We ran r2SCAN+D3(BJ) on the (001) surface plane of Ca2 Cd1 O3 (Immm) (5.0 Å slab) and found that its EA is 1.87 eV. We ran DFT (PBEsol) on Co2 Ni7 (P-31m) and found that its lowest q = 0 optical phonon frequency ν_opt (minus sign if imaginary) is 130.2 cm-1. When an isolated sheet of ordered Hf0.5Zr0.5VSe4 (C2/m) (1L nanosheet) is calculated with r2SCAN+D3(BJ), the magnetic moment per atom is 0.19 μB per atom. When the (010) surface plane of La2 Li1 O6 Sb1 (P2_1/c) (5.7 Å slab) is calculated with optPBE-vdW, the theoretical band gap Eg is 2.33 eV. We ran HSE06@PBE on the (010) surface of Na3BiO4 (P2/c) (13.4 Å film) and found that its theoretical band gap Eg is 2.55 eV. When bulk Na3BiO4 (monoclinic, P2/c) is measured, the band gap is 2.61 eV (powder). When Cl3 Li1 Mn1 (R-3) is calculated with DFT (LDA), the bulk modulus is 41 GPa. We ran vdW-DF on a P substitutional on Ge (P_Ge) in Ge1 I2 La2 (R-3m) (1 out of 7) (remark: doubtful: it includes the strain energy of another functional's geometry) and found that its energy of substitution is -1.62 eV. We ran hybrid DFT (HSE06) on the (100) surface plane of Cu2 S3 Sn1 (Cmc2_1) (11.4 Å slab) and found that its theoretical band gap Eg is 1.27 eV. When the (110) surface plane of Fe4 Ga1 Zn1 (C2/m) (3.5 Å slab) is calculated with DFT (r2SCAN) (remark: doubtful: the result may have an error that comes from the set-up or the analysis), the largest single-site spin moment (m_max) is 2.987 μ_B. When O5 V1 W1 (P4/n) is calculated with PBEsol+DMFT, the largest screened d-shell local moment in the paramagnetic phase is 0.949 μ_B and the largest instantaneous d-shell magnetic moment is 1.603 μ_B. We ran hybrid DFT (HSE06) on a Sr substitutional on Rb (Sr_Rb) in ordered Rb0.8K0.2F (I4/m) (1 out of 12) and found that its theoretical maximum bandgap in the neighbourhood of the Fermi energy is 7.226 eV and its theoretical E_LUMO − E_HOMO is 0.000 eV. We ran hybrid DFT (HSE06) on Zn substituting for Ga (site 6 of 7) in Ga7As5Sb2 (R3m) (3.57% Zn) and found that its theoretical maximum bandgap in the neighbourhood of the Fermi energy is 0.213 eV and its theoretical E_LUMO − E_HOMO is 0.000 eV. We ran PET-OMat-S (machine-learned potential) on neutral B in an interstitial position (B_i) in Au1 In1 Mg2 (P4/mmm) (32-atom cell, chemical potentials of the pure elements) and found that its formation energy E_f is 2.17 eV. When Se1 Zn1 (Cm) is calculated with DFT (r2SCAN), the length of lattice vector a is 6.935 Å, the b lattice parameter is 4.004 Å and the unit-cell parameter c is 19.79 Å. We ran DFT (r2SCAN) on O5 S1 Sr2 (C2) and found that its directionally averaged hole effective mass (harmonic mean) is 1.662 m_e, its Voigt–Reuss–Hill shear modulus is 15.77 GPa, its aggregate Young's modulus Y (VRH) is 43.57 GPa, its ν (Hill average) is 0.382, its polycrystalline P-wave velocity is 4.628 km/s and its polycrystalline transverse sound velocity is 2.024 km/s. When a P substitutional on Te (P_Te) (site 1 of 3) in Cd5 Mg1 Te6 (P-4m2) (1 out of 12) is calculated with DFT (PBEsol) (remark: doubtful), the total spin moment ms of the cell is 0.390 μ_B and the largest single-site spin moment (m_max) is 0.057 μ_B. When the neutral Mg vacancy (V_Mg) (site 5 of 5) in In1 Mg12 Sn3 (P4/mmm) (32-atom supercell) is calculated with DFT (r2SCAN), the mean radial shift ⟨Δr⟩ of the defect's first neighbours (negative if inward) is -0.042 Å and the maximum atomic displacement in the host lattice is 0.144 Å. When a Sb substitutional on Si (Sb_Si) in C1 Cr2 La2 Si2 (I4/mmm) (10% Sb doping) is calculated with PBEsol+DMFT, the largest screened d-shell local moment in the paramagnetic phase is 0.687 μ_B and the largest instantaneous d-shell magnetic moment is 2.029 μ_B. We ran hybrid DFT (HSE06) on ZrIrP (P-62m) and found that its near-Fermi-level density of states (DOS, window half-width ≈ 0.2 eV) is 0.531 states/eV per atom. When the (010) surface plane of Ge1 Ni1 Pd5 Si2 (Amm2) (22.5 Å slab) is calculated with HSE03 (remark: doubtful: it includes the strain energy of another functional's geometry), the surface formation energy is 1.44 J/m². When the (11-20) surface plane of Cd1 In1 P1 S1 (R3m) (6.2 Å slab) is calculated with HSE03, the ionization potential (IP) is 5.91 eV. When a neutral Sc-on-Bi antisite defect (Sc_Bi) in Bi1 N2 Sc4 Sn1 (P-6m2) (32-atom supercell) is calculated with DFT (LDA), the near-Fermi-level density of states (DOS, window half-width ≈ 0.4 eV) is 0.543 states/eV per atom. We ran hybrid DFT (HSE06) on the neutral Mg vacancy (V_Mg) (site 3 of 3) in Ba2 Ga1 Mg4 Sn3 (P-4m2) (30-atom cell, chemical potentials of the pure elements) (remark: doubtful: it includes the strain energy of another functional's geometry) and found that its formation energy E_f is 1.17 eV. We ran DD-r2SCANH on a Pt substitutional on Be (Pt_Be) in zinc-blende BeSe (1 out of 27) and found that its theoretical maximum bandgap in the neighbourhood of the Fermi energy is 1.643 eV, its total spin moment ms of the cell is 2 μ_B and its largest single-site spin moment (m_max) is 0.876 μ_B. When undoped BeSe (adamantine, F-43m) is measured, the band gap is 4.3 eV (300 K).